DFT results

* rubidium aluminate (No. 227): LDA volume 15.8 Å³ per atom; vs lab value: volume 15.47 Å³/atom (diffraction)
* Tb3Fe3Zn (Cmcm): PBE volume 19.4 Å³ per atom
* Ni2Cu3Al (No. 6): PET-OMat-S (machine-learned potential) volume 11.9 Å³ per atom
* FeAl (Pm-3m): MACE-MPA-0 (machine-learned potential) volume 11.7 Å³ per atom; vs lab value: volume 12.32 Å³/atom (diffraction)
* rubidium hexafluoroarsenate (No. 148): r2SCAN volume 15.0 Å³ per atom
* HfZrTi2Si4 (Pm), +1.5% biaxial strain in the (010) plane: PBEsol volume 16.2 Å³ per atom
* PbTiO2S (No. 38): CHGNet 0.3.0 (machine-learned potential) volume 16.8 Å³ per atom
* WRuCuAl (No. 47), at 5 GPa: MACE-MPA-0 (machine-learned potential) volume 14.0 Å³ per atom
* orthorhombic germanium monosulfide, (100)-plane biaxial strain: +1%: rev-vdW-DF2 volume 21.2 Å³ per atom; vs lab value: unstrained GeS (Pnma): volume 20.48 Å³/atom (diffraction)
* hcp copper, (11-20)-plane biaxial strain: +3%: MEAM (force field) volume 12.3 Å³ per atom; vs lab value: unstrained Cu (Fm-3m): volume 11.81 Å³/atom (diffraction)
* wurtzite cadmium telluride (No. 186): SevenNet-0+D3(BJ) (machine-learned potential) volume 34.8 Å³ per atom; vs lab value: CdTe (F-43m): volume 34.01 Å³/atom (diffraction)
* HfZr3O8 (No. 115), (001)-plane biaxial strain: +0.75%: SevenNet-0 (machine-learned potential) volume 11.8 Å³ per atom
* WC-type niobium mononitride: MACE-MPA-0 (machine-learned potential) volume 10.9 Å³ per atom; vs lab value: volume 10.44 Å³/atom (diffraction)
* MnNiF4 (No. 115): PBE+U volume 11.9 Å³ per atom
* HfGeSi2O8 (Pm): SevenNet-0 (machine-learned potential) volume 9.5 Å³ per atom
* ScSbSe2Te (No. 160): PET-OMat-S+D3(BJ) (machine-learned potential) volume 26.2 Å³ per atom
* cubic germanium monotelluride: MACE-MPA-0 (machine-learned potential) volume 27.1 Å³ per atom; vs lab value: volume 27.16 Å³/atom (diffraction)
* HfSiS (No. 129), (001)-plane biaxial strain: +1%: PBEsol volume 16.4 Å³ per atom; vs lab value: unstrained HfSiS (P4/nmm): volume 16.52 Å³/atom (diffraction)
* Pt3Cd3Sn2 (Pm), +3% uniaxial strain along [001]: PET-OMAD-S (machine-learned potential) volume 19.1 Å³ per atom
* HCoSe2 (No. 63): LDA volume 15.8 Å³ per atom
* CdSnO2 (No. 107): LDA volume 17.5 Å³ per atom
* LaYAl2O6 (Imm2), +1.5% biaxial strain in the (001) plane: MACE-MPA-0 (machine-learned potential) volume 11.1 Å³ per atom
* In2Ga3AlP6 (No. 8), under uniaxial strain of -1.5% in the [010] direction: PET-OMAD-S (machine-learned potential) volume 21.7 Å³ per atom
* ScGa2AlO6 (R3): PBE volume 10.2 Å³ per atom
* MnFe2Pd9 (No. 123): PBE volume 14.8 Å³ per atom
* NbCrCN (No. 156): PBE volume 9.8 Å³ per atom
* Sn2Si5 (No. 160): PBEsol volume 23.6 Å³ per atom
* potassium trisulfide (No. 62): LDA volume 24.4 Å³ per atom; vs lab value: K2S3 (Cmc21): volume 27.08 Å³/atom (diffraction)
* Zr4CN2 (No. 139), under uniaxial strain of +3% in the [110] direction: PET-OMat-S (machine-learned potential) volume 14.4 Å³ per atom
* HfTi3O8 (No. 21), under uniaxial strain of +2.25% in the [100] direction: SevenNet-l3i5 (machine-learned potential) volume 12.4 Å³ per atom
* PbSiGe2 (No. 115), under uniaxial strain of +0.5% in the [110] direction: PBEsol volume 25.9 Å³ per atom
* Tl2CdSnTe4 (No. 121), under uniaxial strain of -1.5% in the [110] direction: PBE volume 34.2 Å³ per atom; vs lab value: unstrained Tl2CdSnTe4 (I-42m): volume 32.02 Å³/atom (175 K, diffraction)